DFT results

Formula & Space group & Case & measured & Theory & Remark & Result \\
\hline
BaCa$_2$Sn$_4$ & Immm & - & - & AM05 & - & average DOS within approximately ±0.2 eV of the Fermi level 0.469 states/eV per atom \\
MgHg$_2$ZnTe$_4$ & R3m & - & - & DFT-HSE06 & - & computed minimum direct band gap 0.931 eV \\
PbBiPO6 & P312 & on the lattice of BaBiPO6 & - & DFT-r2SCAN & - & computed minimum direct band gap 1.867 eV \\
Co$_4$Ga & I4/m & collinear AFM, moments changing sign from one (001) plane to the next & - & DFT-HSE06 & - & computed E$_g$ 0.00 eV \\
6R-tantalum diselenide & - & (0001)-plane biaxial strain: -0.5% & - & r2SCAN+D3(BJ) & - & lattice strain Δd/d$_0$ of the (0001) planes 0.203 % \\
ZnCdHg$_3$S$_2$Te$_3$ & Pm & (001)-plane biaxial strain: +1% & - & DFT-r2SCAN & - & longest center-to-vertex distance in the S coordination polyhedron 2.746 Å; lattice strain Δd/d$_0$ of the (001) planes -0.755 % \\
Ti$_4$Se$_5$S$_3$ & Pm & - & - & r2SCAN+D3(BJ) & - & average DOS within approximately ±0.4 eV of the Fermi level 0.250 states/eV per atom \\
MoPb$_2$S$_4$Se$_2$ & P$\bar{3}$m1 & - & - & SCAN & - & computed E$_g$ 0.00 eV \\
NiGaSe$_2$ & P$\bar{4}$m2 & - & - & DFT-PBEsol & - & elastic modulus C$_{13}$ 65.86 GPa; elastic modulus C$_{33}$ 111.0 GPa; elastic modulus C$_{44}$ 35.50 GPa; Poisson's ratio ν$_H$ in the Hill approximation 0.357; longitudinal sound velocity v$_l$ (polycrystalline) 4.311 km s⁻¹; v$_t$ (polycrystal) 2.034 km s⁻¹ \\
Ba$_3$SrCu$_4$O$_8$ & Cm & - & - & PBEsol+U+D3(BJ) & - & computed E$_g$ 0.00 eV \\
Sr2RhZn & R3m & - & - & SevenNet-l3i5 (machine-learned potential) & - & elastic modulus C$_{44}$ 2.60 GPa; Poisson's ratio ν$_H$ in the Hill approximation 0.323; longitudinal sound velocity v$_l$ (polycrystalline) 2.494 km s⁻¹; v$_t$ (polycrystal) 1.275 km s⁻¹; Debye temperature Θ$_D$ from the average sound velocity 131.1 K \\
H$_4$MnAs$_3$NS$_6$ & R3 & (0001)-plane biaxial strain: +2.25% & - & BLYP & - & net magnetic moment μ 0.33 μB/atom \\
Ti$_3$Sb$_4$ & I4/mmm & - & - & vdW-DF2 & doubtful: it includes the strain energy of another functional's geometry & formation energy per atom 0.04 eV per atom \\
C14H14NiO16 & P-1 & - & volume = 9.54 Å³/atom (150 K, diffraction) & vdW-DF & - & mean atomic volume 9.7 A^3/atom \\
TaIr$_7$ & Fm$\bar{3}$m & - & - & DFT-r2SCAN & - & unit cell dimension a 7.760 Å; calculated density 21.70 g/cm³; average nearest-neighbor distance ⟨d$_{NN}$⟩ 2.744 Å \\
InGaSe2Te & Cm & - & - & rev-vdW-DF2 & - & mean atomic volume 28.0 A^3/atom \\
Ni5GeSi & P4/mmm & - & - & PET-OMat-S (machine-learned potential) & - & elastic modulus C$_{44}$ 107.0 GPa; Poisson's ratio ν$_H$ in the Hill approximation 0.315; longitudinal sound velocity v$_l$ (polycrystalline) 6.023 km s⁻¹; v$_t$ (polycrystal) 3.128 km s⁻¹; Debye temperature Θ$_D$ from the average sound velocity 458.0 K \\
chalcopyrite zinc silicon arsenide & - & (110)-plane biaxial strain: -2.4% & - & DFT-r2SCAN & - & mean atomic volume 20.8 A^3/atom \\
chalcopyrite silver aluminium telluride & - & - & volume = 29.31 Å³/atom (diffraction) & DFT-PBEsol & - & mean atomic volume 29.9 A^3/atom \\
Sr$_2$As$_2$O$_2$S$_3$ & C2/m & - & - & DFT (LDA) & doubtful: it includes the strain energy of another functional's geometry & formation energy per atom -1.72 eV per atom \\
Cd$_2$ZnS$_2$Te & P3m1 & +1.5% uniaxial strain parallel to [1$\bar{1}$00] & - & DFT-HSE06 & - & computed E$_g$ 0.51 eV \\
ZnPb$_4$Se$_4$Te & I4mm & - & - & DFT-r2SCAN & - & computed E$_g$ 0.52 eV \\
Ir$_2$BC$_3$ & Fmm2 & - & - & DFT-PBEsol & - & mean atomic volume 8.8 A^3/atom \\
Rb$_2$BaCd$_2$S$_4$ & C2/m & - & - & DFT-PBEsol & doubtful & directionally averaged hole effective mass (harmonic mean) 1.244 mₑ \\